DFT results

* ordered Hf0.5Zr0.5O2 [I4_1/a, No. 88]: SevenNet-l3i5 (machine-learned potential) energy relative to the P21/c structure 9.66 meV/atom
* ordered InP0.5Sb0.5 [P-4m2, No. 115], cell parameters taken from In2PAs: DFT-HSE06 calculated band gap 0.49 eV
* CoN [F-43m, No. 216], under uniaxial strain of -3.6% in the [111] direction, other dimensions fixed: PET-OMAD-S (machine-learned potential) energy relative to the unstrained cell 12.90 meV/atom, uniaxial stress, positive in tension -12.74 GPa
* γ-Ni, collinear AFM, moments changing sign from one (001) plane to the next: optB88-vdW (remark: doubtful) density of states within about 0.4 eV of the Fermi level 2.102 states/eV per atom
* WC-type MoN [P-6m2, No. 187]: MS2 density of states within about 0.2 eV of the Fermi level 0.539 states/eV per atom, mean Fermi velocity 6.438 10⁵ m/s
* Pb2Ge2Se2TeS [Pm], on the lattice of Sn2Ge2Se2TeS: rVV10 mean distance to the nearest neighbour 2.735 Å, mean distance from the Pb site to its first shell of neighbours 3.219 Å
* MgLa2TiO6 [P2_1/c, No. 14], pressure: 9 GPa: CHGNet 0.3.0 (machine-learned potential) volume 11.8 Å³ per atom [observed: MgLa2TiO6 (P21/c) at ambient pressure: volume = 12.10 Å³/atom (diffraction)]
* NbW3SSe7 [P3m1, No. 156], uniaxial strain ε = +1% along [1-100]: GFN1-xTB (tight binding) volume 18.4 Å³ per atom
* Mg3Cd2O5 [Immm]: DFT (LDA) mean electron effective mass 0.25 electron masses
* TiWC [P3m1], +2% biaxial strain in the (10-10) plane: DFT-PBEsol volume 12.6 Å³ per atom
* Sr2HfTiO6 [P4/mmm, No. 123]: PW91 formation energy -3.42 eV per atom
* GaBSb2 [C2/m]: SevenNet-0 (machine-learned potential) formation energy 0.35 eV per atom
* NaScSn2O6 [I-42m, No. 121]: DFT-PBE mean electron effective mass 0.32 electron masses
* CoPtNi2 [R3m, No. 160]: DFT-PBE density of states within about 0.2 eV of the Fermi level 1.299 states/eV per atom, mean Fermi velocity 2.894 10⁵ m/s, spin polarisation near the Fermi level -72.91 %, largest spin moment on one atom 1.829 μB, Drude plasma energy (mean over directions) 6.150 eV, Drude plasma energy (in the basal plane) 6.636 eV
* GaCl3, isolated sheet, cell parameters taken from ScCl3: revPBE ionization potential 8.06 eV
* TaNbO5 [P2/m], +1.5% biaxial strain in the (001) plane: DFT-PBE mean electron effective mass 1.30 electron masses
* ordered ZnS0.5Se0.5 [P-4m2, No. 115], (001)-plane biaxial strain: +1.5%: GW (G0W0@LDA) calculated smallest direct gap 2.237 eV
* Si7C [P-43m, No. 215], under uniaxial strain of +3% in the [001] direction, other dimensions fixed: GFN1-xTB (tight binding) density of states within about 0.2 eV of the Fermi level 0.142 states/eV per atom, energy relative to the unstrained cell 8.034 meV/atom, uniaxial stress, positive in tension 4.441 GPa
* C [P4_32_12, No. 96]: rSCAN calculated band gap 5.35 eV [observed: C (diamond, Fd-3m): band gap = 5.6 eV]
* ordered Mg0.75Zn0.25O [Cm, No. 8]: DFT (LDA) formation energy -2.81 eV per atom
* In2Ga2SSe3 [P3m1], -2% biaxial strain in the (0001) plane: DFT-HSE06 calculated band gap 1.79 eV
* B3 TiC: SevenNet-0 (machine-learned potential) volume 13.4 Å³ per atom [observed: TiC (Fm-3m): volume = 10.13 Å³/atom (diffraction)]
* InScAsI [P-6m2]: PET-OMat-S (machine-learned potential) (remark: doubtful: it includes the strain energy of another functional's geometry) formation energy -0.60 eV per atom
* Sm2Mn12P7 [P-6]: DFT-PBE volume 13.0 Å³ per atom